Computed values

| Compound | Space group | Case | measured | Method | Remark | Result |
|---|---|---|---|---|---|---|
| germanium(II) selenide | #225 | on the lattice of SnSe | unstrained GeSe (orthorhombic layered, Pnma): smallest direct gap = 1.21 eV (300 K, photoreflectance) | DFT-HSE06 | - | calculated smallest direct gap 0.732 eV |
| ordered Cs0.25Li0.75FeF3 | #6 | - | - | PBE+U | - | formation energy from the elements -2.7 eV atom⁻¹ |
| B2 TiRu | - | - | - | rSCAN | - | D(E) averaged from about 0.2 eV below to about 0.2 eV above EF 0.231 states/eV per atom; Fermi velocity averaged over the Fermi surface 7.430 10⁵ m/s |
| La3ReO8 | Cmcm | +2.25% shear strain between [010] and [100] | - | DFT-PBEsol | - | average distance from each atom to its closest neighbor 2.073 Å; shortest Re–neighbor distance in the first coordination shell 1.840 Å; longest Re bond length in the first coordination shell 1.951 Å |
| Zr4CoAg | #97 | - | - | EAM (force field) | - | bulk elastic modulus 115 GPa |
| ZrSn3S8 | #166 | +3% biaxial strain in the (0001) plane | - | DFT-PBEsol | - | lattice parameter a 7.538 Å; c 17.63 Å; D_calc 4.042 g/cc; average distance from each atom to its closest neighbor 2.582 Å; shortest Zr–neighbor distance in the first coordination shell 2.572 Å; longest Zr bond length in the first coordination shell 2.572 Å |
| Mo3TlTe3 | #176 | +0.75% uniaxial strain along [11-20] | - | PET-OMat-S (machine-learned potential) | - | strain energy 0.134 meV atom⁻¹; uniaxial stress (tension positive) 0.209 GPa |
| Cd3BeS3Se | #156 | - | - | PET-MAD-S 1.6 (machine-learned potential) | without LO-TO splitting | highest-frequency Γ mode without LO–TO splitting 546 cm^-1 |
| nickel gallium oxide | #160 | +2.25% uniaxial strain along [0001] | - | PBE+U | - | total magnetic moment per atom 0.0 μ_B/atom |
| Sc4YAlN6 | #12 | - | - | DFT-PBE | - | ΘD (elastic) 792.0 K |
| wurtzite gallium monophosphide | - | - | GaP (F-43m): bulk modulus = 88.3 GPa | DFT-PBE | - | bulk elastic modulus 77 GPa |
| TlAlH4 | #140 | +3% biaxial strain in the (001) plane | - | DFT-PBE | - | cell volume per atom 13 Å3/atom |